We ran DFT-r2SCAN on wurtz-stannite Cu$_{2}$CdSiS$_{4}$ and found that its electronic permittivity by r2SCAN is 6.75.
We ran HSE06 (on a learned potential's structures, which DFT didn't relax again where its forces were small, with any size correction from that potential's own relaxations, and in HSE06's lattice) on NaAg3HfS4 (P-43m) and found that its migration barrier for Ag by vacancies in all three directions, by HSE06 is 0.65 eV.
When PdTe4 (Pmna) is calculated with rev-vdW-DF2, the volume is 28.1 Å³ per atom.
We ran DFT-r2SCAN on Nb3GaC2 (P63/mmc) and found that its bulk modulus is 219 GPa.
We ran DFT-HSE06 on sodium tellurate(IV) (P2$_{1}$/c) and found that its calculated least direct gap is 4.60 eV, its calculated band gap with spin-orbit coupling is 4.51 eV, its density is 4.18 g/cm³ and its energy above competing phases is -61 meV/atom.
We ran r2SCAN+rVV10 on the neutral selenium vacancy in Ag$_{2}$MgGeSe$_{4}$ (I$\bar{4}$) and found that its change of the net moment by a vacancy is 0.00 μB.
We ran DFT-r2SCAN on MgZn$_{2}$Se$_{3}$ (magnesium zinc selenide) (Cc) and found that its volume is 23.9 Å³ per atom.
We ran r2SCAN+rVV10 on MgIn$_{2}$N$_{2}$ (magnesium indium nitride) (R$\bar{3}$m) and found that its volume is 14.4 Å³ per atom.
When CdInAsS (R3m) is calculated with DFT-r2SCAN, the energy of the cheapest swap of two unlike atoms is 0.66 eV.
We ran DFT-r2SCAN on Pd$_{2}$SnAs (palladium tin arsenide) (P2$_{1}$/c) and found that its volume is 18.4 Å³ per atom.
We ran r2SCAN+rVV10 on Ba$_{2}$CuO$_{3}$ (barium copper oxide) (Immm) and found that its density is 6.37 g/cm³, its energy above competing phases is -36 meV/atom and its cohesive energy is 5.11 eV/atom.
When SrCu$_{4}$Ga$_{2}$ intermetallic (I4/mmm) is calculated with DFT-r2SCAN, the bulk modulus is 88 GPa.
We ran DFT-r2SCAN on PtSi$_{7}$O$_{16}$ (C2) and found that its density is 2.98 g/cm³, its energy above competing phases is 151 meV/atom and its cohesive energy is 6.06 eV/atom.
We ran the study of a defect (r2SCAN, against HSE06's band edges) on hydrogen in an interstitial position in ordered CuAlSe$_{1.5}$S$_{0.5}$ (C2) and found that its defect's formation energy in mid-gap, under the growth that favours it is 1.73 eV.
When Mg$_{3}$AuCd$_{2}$ intermetallic (Cmmm) is calculated with DFT-r2SCAN, the formation energy is -0.28 eV per atom.
When the (100) surface of Hg2SnS2Br2 (P21/c) is calculated with r2SCAN+rVV10, the surface energy is 0.29 J/m².
When SrAlSiN$_{3}$ (P2$_{1}$) is calculated with r2SCAN+U ΔSCF, scaled to measurement, the estimated energy of Ce³⁺'s lowest 4f-5d absorption is 2.89 eV.
We ran r2SCAN+rVV10 on Ca$_{2}$Bi$_{2}$Se$_{5}$ (calcium bismuth selenide) (Pnma) and found that its shear modulus is 11 GPa and its Young's modulus is 29 GPa.
When Hg$_{6}$Si$_{2}$O$_{7}$ (C2/m) is calculated with r2SCAN+rVV10, the volume is 16.6 Å³ per atom. In the lab, Hg6Si2O7 (C2/m) shows a volume of 16.74 Å³/atom (diffraction).
When niobium trisulphide (P2$_{1}$/m) is calculated with r2SCAN+D4, the calculated band gap is 0.00 eV. Measurements on NbS3 (type II, P21/m) find a band gap of 0.38 eV (Peierls (CDW) gap 2Δ, below the Peierls transition, resistivity).
When SrIn$_{2}$Te$_{2}$Se$_{2}$ (F222) is calculated with r2SCAN+rVV10, the density is 5.35 g/cm³, the energy above competing phases is 58 meV/atom and the cohesive energy is 3.52 eV/atom.
When Sr2Ag2Sn (C2/c) (compare: mixture) is calculated with LDA against the same mixture relaxed again, the energy in LDA above the mixture of its competing phases is -4 meV per atom.
We ran DFT-r2SCAN on silver aluminum disulfide (P3m1) and found that its density is 4.51 g/cm³, its energy above competing phases is 75 meV/atom and its cohesive energy is 3.93 eV/atom. Experimentally, AgAlS2 (chalcopyrite, I-42d) has a density of 3.94 g/cm³.
We ran DFT-r2SCAN on a (10$\bar{1}$0) slab of Ta$_{2}$Co$_{3}$Si (tantalum cobalt silicide) (P6$_{3}$/mmc) and found that its surface energy is 2.83 J/m².
When defect chalcopyrite zinc gallium telluride is calculated with DFT-r2SCAN, the volume is 30.8 Å³ per atom.
When Mg$_{2}$In$_{2}$S$_{5}$ (magnesium indium sulfide) (P$\bar{3}$m1) is calculated with DFT-r2SCAN, the electronic permittivity by r2SCAN is 5.26.
When Ga as a dilute alloying solute in A15 triniobium germanide is calculated with DFT-r2SCAN, the heat of solution of Ga on Ge's site is -1.09 eV, the heat of solution of Ga on Ge's site at saturation is 0.05 eV and the change of volume by one atom of Ga on Ge's site is 0.7 Å³.
We ran r2SCAN+U+rVV10 on a (102) slab of MgV$_{5}$O$_{10}$ (magnesium vanadium oxide) (P1) and found that its surface energy is 1.00 J/m².
We ran the study of a defect (r2SCAN+rVV10, against HSE06's band edges) on copper-site osmium in Cu$_{2}$CdGeTe$_{3}$Se (Cm) and found that its defect's formation energy in mid-gap, under the growth that favours it is 2.92 eV.
We ran DFT-r2SCAN on titanium tin carbide MAX phase (P6$_{3}$/mmc) and found that its surface energy of the lowest termination of the easiest face at the C-rich limit is 1.03 J/m² and its work function of the lowest termination of the easiest face at the C-rich limit is 5.04 eV.
When Sc$_{2}$OsSn intermetallic (P4/mmm) is calculated with r2SCAN+rVV10, the volume is 19.7 Å³ per atom.
When a (0001) slab of LaRh$_{3}$PtB (lanthanum rhodium platinum boride) (P6/mmm) is calculated with RPBE (remark: on the LaPt2 side of (0001), next to La and Pt), the barrier to splitting adsorbed O2 in RPBE is 0.04 eV, the transition-state energy for splitting O2 in RPBE is -1.93 eV and the energy of O2's fragments side by side in RPBE is -3.49 eV.